Computed values

| formula | space group | system | functional | remark | result | experiment |
|---|---|---|---|---|---|---|
| LiLuCl4 | I41/a | - | SCAN | - | heat of formation -2.36 eV atom⁻¹ | - |
| CoFe2Si | Fm-3m | - | BEEF-vdW | - | density of electronic states g(E) within roughly 0.2 eV on either side of the Fermi level 1.337 states/eV per atom; ⟨vF⟩ 2.271 10⁵ m/s; spin polarization P close to the Fermi level -53.87 %; C11 153.4 GPa; C12 163.9 GPa; C44 103.9 GPa | - |
| C₁₄H₄S₁₂ | #2 | - | r²SCAN+D3(BJ) | - | lattice constant a 6.161 angstrom; b-axis lattice constant 6.380 angstrom; length of lattice vector c 12.20 angstrom; volumetric mass density 2.035 g/cm^3; mean nearest-neighbour (NN) spacing 1.437 angstrom; shortest H–neighbor distance in the first coordination shell 1.083 angstrom | - |
| Te₂W | #187 | -0.5% (0001) biaxial strain | HSE06 | - | calculated Eg (direct) 1.447 eV | - |
| AgZnNbO4 | I-4 | -1.5% biaxial strain in the (001) plane | SG4 | - | ΔE vs. the undeformed cell 0.891 meV/atom; avg. in-plane stress (+ = tension) -0.467 GPa | - |
| AsB₂Bi | #160 | uniaxial [112̄0] strain of +2%, laterally clamped | r2SCAN | doubtful: the gap is so narrow that the bands may be crossed or inverted | calculated Eg (direct) 0.098 eV | - |
| C8H6N2O2Te4 | P-1 | -2% biaxial strain in the (010) plane | r²SCAN+D3(BJ) | - | density of electronic states g(E) within roughly 0.4 eV on either side of the Fermi level 0.084 states/eV per atom | - |
| In₃PbRu₂ | #51 | - | PBEsol | - | K0 107 GPa | - |
| WMoS2Te2 | R3m | - | HSE06+D3(BJ) | - | calculated Eg (direct) 1.725 eV | - |
| CaCl₂ | #62 | - | HSE06 | - | V/N 30.5 Å3/atom | CaCl2 (Pnnm): volume 28.09 Å³/atom (diffraction) |
| LuScO3 | R3m | on the lattice of GaScO3 | LAK | - | mh* (harmonic average over directions) 1.068 m0 | - |
| AlB₃NP₃ | #38 | - | GFN1-xTB (tight binding) | without LO-TO splitting | highest-frequency Γ mode without LO–TO splitting 778 cm-1 | - |
| Ba₂BiO₉ScSn₂ | #65 | - | MACE-MPA-0 (machine-learned potential) | - | lowest ω_opt(Γ) (< 0 if imaginary) -185.2 cm-1 | - |
| CoFe₅Ni₂ | #139 | -2% (001) biaxial strain | r2SCAN | - | net spin moment 2.07 μ_B/atom | - |
| ReO3-type F₃Sc | - | uniaxial [110] strain of -3%, laterally clamped | PBEsol | - | ΔE vs. the undeformed cell 8.470 meV/atom; axial stress under uniaxial loading (tensile positive) -4.954 GPa | - |
| Br₃La | #148 | lattice parameters set to YBr₃ values | HLE17 | doubtful | mh* (harmonic average over directions) 4.983 m0 | - |